DFT results

La2Ni2Ga (Immm, orthorhombic) by r2SCAN meta-GGA → bulk modulus 79 GPa
Li23Zr12N23 (R3, rhombohedral) by r2SCAN meta-GGA → density ρ 4.32 g/cm^3, decomposition energy ΔE_d (compound minus competing phases) 30 meV/atom, cohesive energy (E_coh) 4.98 eV atom⁻¹
Cu2HgSnTe4 (Pna21, orthorhombic) by r2SCAN+rVV10 → Wulff shape flatness 1.57
LiCo2O4 (P2/m, monoclinic) by r2SCAN meta-GGA → density ρ 4.89 g/cm^3, cohesive energy (E_coh) 4.68 eV atom⁻¹, total density of states (TDOS) at E_F 0.053 per eV per atom
ordered CdTe0.75Se0.25 (Pmm2, orthorhombic) by r2SCAN+rVV10 → bulk modulus 45 GPa
Zr4Zn2O (C2/m, monoclinic) by r2SCAN meta-GGA → E_f -1.02 eV atom⁻¹
Ni2FeAl (Fm-3m), elements: metals by r2SCAN meta-GGA → formation energy E_f of the most favorable swap defect between two different elements 0.17 eV
SrSi2O2 (P-3m1, trigonal) by r2SCAN meta-GGA → bulk modulus 91 GPa
Mg2C (Fm-3m) by r2SCAN meta-GGA → density ρ 2.53 g/cm^3, decomposition energy ΔE_d (compound minus competing phases) 161 meV/atom, cohesive energy (E_coh) 3.52 eV atom⁻¹ [experiment: density = 2.503 g/cm³ (cubic)]
strontium monoaluminate (SrAl2O4) (P21/m, monoclinic) by PBE0 → V/N 11.1 Å^3/atom [experiment: SrAl2O4 (P21): volume = 13.71 Å³/atom (diffraction)]
BaPt12 (I4/mmm, tetragonal), (310) slab by r2SCAN meta-GGA → E_vac − E_F 4.98 eV
LuNi4As2 (P42/mnm) by r2SCAN meta-GGA → bulk modulus 166 GPa
Nb2Si (P6222, hexagonal) by GGA-PBEsol → density ρ 7.40 g/cm^3, decomposition energy ΔE_d (compound minus competing phases) 28 meV/atom, total density of states (TDOS) at E_F 0.66 per eV per atom
YBeSiN3 (Cc, monoclinic) by r2SCAN meta-GGA → net magnetic moment μ 0.00 μB per atom
YAlHf2O7 (Cmcm, orthorhombic), Cl at an interstitial site (Cl_i) by the study of a defect (r2SCAN, against HSE06's band edges) → mid-gap defect formation energy in the most favourable chemical-potential limit 5.35 eV, chlorine interstitial defect formation energy relative to the pure element, with the Fermi level at midgap 4.15 eV
BaCu8In7O15F (Cm, monoclinic) by HSE06 hybrid DFT → V/N 14.5 Å^3/atom